First-principles data

triclinic Sr2Sc2B4O11 (0 1 -1) (P-1), top layer Sr, then O, from the bulk band edges | r²SCAN | ionisation energy: 5.53 eV
La(CN2)F (Cmcm), (010) surface, ending in F over La, 2 N and 2 C, from the bulk band edges | HSE | ionisation energy: 6.78 eV
orthorhombic lanthanum yttrium oxide, lanthanum self-interstitial | r²SCAN with HSE06 band edges | (+3/+2) thermodynamic transition level above the valence band edge: 4.15 eV | (+3/+2) thermodynamic transition level below the conduction band edge: 2.16 eV | (0/−1) thermodynamic transition level above the valence band edge: 4.61 eV | (0/−1) thermodynamic transition level below the conduction band edge: 1.70 eV | (−1/−3) thermodynamic transition level above the valence band edge: 5.13 eV | (−1/−3) thermodynamic transition level below the conduction band edge: 1.18 eV
Ba4Y2Fe2O11 (Pmc21) | r²SCAN+U | V/N: 15.7 Å³/atom; vs measured: volume = 15.66 Å³/atom (diffraction)
θ-alumina (C2/m), oxygen vacancy complexed with the aluminum vacancy | r²SCAN | (+1/0) thermodynamic transition level above the valence band edge: 0.14 eV | (0/−1) thermodynamic transition level above the valence band edge: 0.84 eV | (−1/−2) thermodynamic transition level above the valence band edge: 4.37 eV | (−2/−3) thermodynamic transition level above the valence band edge: 4.83 eV
rhombohedral zirconium disulfide (R-3m), cobalt substitutional on zirconium | r²SCAN+rVV10 with HSE06 band edges | free-to-bound emission linewidth at 300 K (electron capture in charge state 0): 0.30 eV
triclinic K2U3O20I4 (0 1 1) (P-1), top layer K, then O, from the bulk band edges | HSE | conduction band minimum below the vacuum level: 2.31 eV
tetragonal Cu2Ca4BaN4 (0 0 1) (P4/ncc), top layer 4 Ca, then 4 N, from the bulk band edges | r²SCAN | ionisation energy: 2.18 eV
orthorhombic CdCu2SiTe2S2 (Fmm2), phosphorus substitutional on silicon | r²SCAN with HSE06 band edges | (+1/0) thermodynamic transition level above the valence band edge: 0.76 eV | (+1/0) thermodynamic transition level below the conduction band edge: 0.41 eV | (0/−1) thermodynamic transition level above the valence band edge: 0.84 eV | (0/−1) thermodynamic transition level below the conduction band edge: 0.33 eV
Bi2O2(SeO4) (Ccce), interstitial O, in equilibrium with the phases into which the crystal would decompose | r²SCAN with HSE06 band edges (remark: further charges may be stable) | ΔHf (EF = E_VBM + Eg/2): 1.68 eV
monoclinic Na2MnN4H8 (1 0 -1) (P2_1/c), top layer H, then H and Mn, from the bulk band edges | r²SCAN | ionisation energy: 3.11 eV
monoclinic V3Ga2MgO8 (1 1 0) (C2/m), top layer Ga, then 3 O, from the bulk band edges | HSE | conduction band minimum below the vacuum level: 3.69 eV
InGa4Sb5 (R3m), neutral In vacancy, In-rich | r²SCAN+rVV10 | E_form: 1.23 eV
cubic Zn4P6ON12 (I-43m), oxygen self-interstitial | HSE (remark: further charges may be stable) | (0/−2) thermodynamic transition level above the valence band edge: 3.14 eV | (0/−2) thermodynamic transition level below the conduction band edge: 1.49 eV
tetragonal barium manganese arsenide (1 0 1) (I4/mmm), top layer half a layer of Ba, then Mn | r²SCAN | site-projected magnetic moment of the outermost Mn atoms: 4.00 μ_B
monoclinic GeSi2As3 (C2/m), oxygen substitutional on arsenic, 4i, frac. coords. 0.33 0 0.33, growth conditions minimizing the defect's E_form | r²SCAN+rVV10 with HSE06 band edges | formation energy (charge +1, Fermi level at VBM): 2.68 eV | formation energy (charge -1, Fermi level at VBM): 3.13 eV